First-principles data

calcite-type iron carbonate by r2SCANh -> calculated smallest valence-to-conduction band separation at the same k-point 2.69 eV
marcasite-type ruthenium diantimonide, r²SCAN-relaxed geometry by G0W0@r2SCAN -> calculated smallest valence-to-conduction band separation at the same k-point 0.91 eV; vs experiment: smallest direct gap 0.79 eV (orthorhombic marcasite-type, single crystal, along c, infrared reflectivity)
Ba2ZnV2O8 [P21/c] by r2SCAN0 -> calculated smallest valence-to-conduction band separation at the same k-point 6.39 eV
Cs3Nb2AsSe11 [No. 9] by r2SCANh -> calculated smallest valence-to-conduction band separation at the same k-point 2.11 eV